First-principles data

CsTaBr6 (space group C2/m)
functional: DFT-HSE06
theoretical band gap: 3.05 eV

Ti3TaC3 (space group #63), biaxial ε_∥ = +0.8%, (010) plane
functional: DFT-HSE06
theoretical band gap: 0.00 eV

HfZrCN (space group P4mm)
functional: DFT-HSE06
theoretical band gap: 0.00 eV

MgHg2Zn2Te5 (space group #160), ordered, space group R3m, 43% unlike pairs
functional: DFT-HSE06
theoretical band gap: 1.07 eV

Na2FeH4 (space group #69), parallel spins
functional: DFT-PBEsol
theoretical band gap: 0.00 eV

HfPdCu (space group I4mm), -0.5% biaxial strain in the (110) plane
functional: HISS
theoretical band gap: 0.00 eV

BiTaO4 (space group #12)
functional: HSE06+D3(BJ)
theoretical band gap: 2.63 eV
experiment: BiTaO4 (P-1): band gap 3.06 eV (powder, UV-vis diffuse reflectance)

Al8P7As (space group #42), fixed Ga8P7As cell
functional: SCAN0
theoretical band gap: 3.05 eV